First-principles data

orthorhombic Mg2CdTeSe2 in Cmc2_1, no. 36 was studied in r²SCAN and r²SCAN+rVV10, where its electronic permittivity equals 5.16, its ionic permittivity equals 2.74, its refractive index equals 2.27, its birefringence equals 0.028, its reflectance below the gap equals 0.151 and its electronic polarisability equals 24.0 Å³ per formula unit.
Within r²SCAN and r²SCAN+rVV10, orthorhombic BaMgTe2 in Pnma, no. 62 is found to have an electronic permittivity of 6.18, an ionic permittivity of 13.1, a refractive index of 2.49, a birefringence of 0.080, a reflectance below the gap of 0.182 and an electronic polarisability of 21.0 Å³ per formula unit.
Within HSE, monoclinic InSbSe in Cm, no. 8 is found to have an electronic permittivity of 7.50, a refractive index of 2.74, a birefringence of 0.380, a reflectance below the gap of 0.216 and an electronic polarisability of 16.4 Å³ per formula unit.
σ-nickel pyrophosphate in P2_1/c, no. 14 was studied in r²SCAN+U and HSE06, where its electronic permittivity equals 3.13, its ionic permittivity equals 4.60, its refractive index equals 1.77, its birefringence equals 0.012, its reflectance below the gap equals 0.077 and its electronic polarisability equals 11.4 Å³ per formula unit.
defect chalcopyrite zinc aluminum selenide was studied in HSE, where its electronic permittivity equals 5.50, its refractive index equals 2.35, its birefringence equals 0.007, its reflectance below the gap equals 0.162 and its electronic polarisability equals 24.3 Å³ per formula unit.
monoclinic Ba2SrAs2 in P2_1/c, no. 14 was studied in r²SCAN and r²SCAN+rVV10, where its electronic permittivity equals 7.29, its ionic permittivity equals 9.99, its refractive index equals 2.70, its birefringence equals 0.079, its reflectance below the gap equals 0.211 and its electronic polarisability equals 30.1 Å³ per formula unit.
Within r²SCAN+U and HSE06, rhombohedral CoIn2GeO6 in R3, no. 146 is found to have an electronic permittivity of 4.15, an ionic permittivity of 8.64, a refractive index of 2.04, a birefringence of 0.061, a reflectance below the gap of 0.117 and an electronic polarisability of 13.6 Å³ per formula unit.
tetragonal Ga2TeS2 in I4_1md, no. 109 was studied in r²SCAN and r²SCAN+rVV10, where its electronic permittivity equals 6.02, its ionic permittivity equals 2.54, its refractive index equals 2.45, its birefringence equals 0.076, its reflectance below the gap equals 0.177 and its electronic polarisability equals 18.9 Å³ per formula unit.
Within r²SCAN, elpasolite Cs2NaScF6 in Fm-3m, no. 225 is found to have an electronic permittivity of 2.29, an ionic permittivity of 4.68, a refractive index of 1.51, a birefringence of 0.000, a reflectance below the gap of 0.042 and an electronic polarisability of 12.3 Å³ per formula unit.
monoclinic AgZrO(AsO4) in C2/c, no. 15 was studied in HSE, where its electronic permittivity equals 3.60, its refractive index equals 1.90, its birefringence equals 0.114, its reflectance below the gap equals 0.096 and its electronic polarisability equals 12.4 Å³ per formula unit.
tetragonal CrSnMoO6 in P4_2nm, no. 102 was studied in r²SCAN+U and HSE06, where its electronic permittivity equals 5.53, its ionic permittivity equals 13.6, its refractive index equals 2.35, its birefringence equals 0.145, its reflectance below the gap equals 0.162 and its electronic polarisability equals 14.3 Å³ per formula unit.
Within HSE, Ag2GeSeS2 in Cmc21 is found to have an electronic permittivity of 6.75, a refractive index of 2.60, a birefringence of 0.205, a reflectance below the gap of 0.197 and an electronic polarisability of 22.2 Å³ per formula unit.
Experiment gives La2CoMnO6 (monoclinic double perovskite, P21/c) an electronic permittivity of 3.84 (ceramic, 300 K, infrared reflectivity). Within PBEsol+U, rhombohedral lanthanum cobalt manganite in R-3, no. 148 is found to have an electronic permittivity of 8.69, an ionic permittivity of 21.3, a refractive index of 2.95, a birefringence of 0.056, a reflectance below the gap of 0.243 and an electronic polarisability of 19.9 Å³ per formula unit.
rhombohedral CaLaPTe in R3m, no. 160 was studied in r²SCAN and r²SCAN+rVV10, where its electronic permittivity equals 8.33, its ionic permittivity equals 9.09, its refractive index equals 2.89, its birefringence equals 0.123, its reflectance below the gap equals 0.236 and its electronic polarisability equals 20.2 Å³ per formula unit.
tetragonal YAgOTe in P4/nmm, no. 129 was studied in r²SCAN, where its electronic permittivity equals 7.69, its ionic permittivity equals 12.4, its refractive index equals 2.77, its birefringence equals 0.070, its reflectance below the gap equals 0.221 and its electronic polarisability equals 13.5 Å³ per formula unit.
Within HSE, LiNbO3-type ZnSnO3 in R3c is found to have an electronic permittivity of 4.05, a refractive index of 2.01, a birefringence of 0.034, a reflectance below the gap of 0.113 and an electronic polarisability of 6.77 Å³ per formula unit.